1. hexagonal AsNi2 (space group P-62m, no. 189): MACE-MPA-0 (machine-learned potential) cell volume per atom 13 Å³/atom
2. orthorhombic Ge3Si2Sn (space group Imm2, no. 44): SevenNet-0 (machine-learned potential) cell volume per atom 24 Å³/atom
3. tetragonal AuIn2Ni3 (space group I4mm, no. 107): GGA-PBEsol cell volume per atom 16 Å³/atom
4. monoclinic AsB3N2 (space group C2/m, no. 12): GGA-PBE cell volume per atom 10 Å³/atom
5. triclinic MnS2 (space group P-1, no. 2): PET-OMat-S+D3(BJ) (machine-learned potential) cell volume per atom 16 Å³/atom [experimental value: MnS2 (Pa-3): volume 18.76 Å³/atom (diffraction)]
6. SrPdPt4 (space group P-6m2): MACE-MPA-0 (machine-learned potential) cell volume per atom 19 Å³/atom
7. BC8 C: SCC-DFTB+LJ (tight binding) cell volume per atom 6 Å³/atom [experimental value: C (Fd-3m): volume 5.67 Å³/atom (323 K, diffraction)]
8. tetragonal O8SiSnTiZr (space group I-4m2, no. 119): GGA-PBE cell volume per atom 12 Å³/atom
9. monoclinic ordered In0.6Al0.4P (space group Cm, no. 8): GFN1-xTB (tight binding) cell volume per atom 24 Å³/atom
10. tetragonal ordered Sc0.75In0.25N (space group P4/mmm, no. 123): GGA-PBE cell volume per atom 12 Å³/atom
11. rock-salt HNa: r²SCAN cell volume per atom 14 Å³/atom [experimental value: volume 14.53 Å³/atom (diffraction)]
12. tetragonal BiLaPb2 (space group P4/mmm, no. 123): MACE-MPA-0 (machine-learned potential) cell volume per atom 31 Å³/atom
13. monoclinic AsGa6Sb5 (space group Cm, no. 8): r²SCAN cell volume per atom 28 Å³/atom
14. rhombohedral AlCu (space group R-3m, no. 166): GGA-PBEsol cell volume per atom 13 Å³/atom [experimental value: AlCu (C2/m): volume 14.03 Å³/atom (diffraction)]
15. cubic ordered Mg2Si0.25Ge0.75 (space group Pm-3m, no. 221): r²SCAN cell volume per atom 21 Å³/atom
16. MgAl7 (space group R-3m): MEAM (force field) cell volume per atom 17 Å³/atom
17. monoclinic BiPd6Sb3Se4 (space group Cm, no. 8): RPBE cell volume per atom 23 Å³/atom
18. rutile O2Ti (space group P42/mnm, no. 136): rigid-ion Morse (force field) cell volume per atom 10 Å³/atom [experimental value: volume 10.39 Å³/atom (300 K, diffraction)]
19. HfSnO4 (space group P21/m): PET-OMat-S+D3(BJ) (machine-learned potential) cell volume per atom 12 Å³/atom
20. tetragonal Ag2AlGaTe4 (space group I-4, no. 82): PET-OMAD-S (machine-learned potential) cell volume per atom 30 Å³/atom
21. quartz (O2Si) (space group P3221, no. 154): rigid-ion Morse (force field) cell volume per atom 13 Å³/atom [experimental value: volume 12.54 Å³/atom (diffraction)]
22. rh-In2O3: SevenNet-l3i5+D3(BJ) (machine-learned potential) cell volume per atom 13 Å³/atom [experimental value: volume 12.61 Å³/atom (diffraction)]
23. rhombohedral GeSb2Se4 (space group R3m, no. 160): LDA cell volume per atom 24 Å³/atom
24. orthorhombic NbO4Ti (space group Cmmm, no. 65): GGA-PBEsol cell volume per atom 11 Å³/atom
25. CdBiO2Br (space group P21/m): PBE+D3 cell volume per atom 21 Å³/atom
26. monoclinic ordered GeS0.5Se0.5 (space group P21/m, no. 11): rev-vdW-DF2 cell volume per atom 22 Å³/atom
27. monoclinic Hf3SSe7Ta (space group Cm, no. 8): PBE+D3(BJ) cell volume per atom 23 Å³/atom
28. In2PSb (space group R3m): GGA-PBE cell volume per atom 31 Å³/atom
29. β-tin-type InSb (space group I-4m2, no. 119): GGA-PBEsol cell volume per atom 27 Å³/atom [experimental value: InSb (F-43m): volume 34.12 Å³/atom (diffraction)]
30. Si-I: vdW-DF-cx cell volume per atom 21 Å³/atom [experimental value: volume 20.02 Å³/atom (298 K, diffraction)]
31. ThCr2Si2-type As2BaNi2: GGA-PBE cell volume per atom 21 Å³/atom
32. Mn2Zr Laves phase: GGA-PBEsol cell volume per atom 14 Å³/atom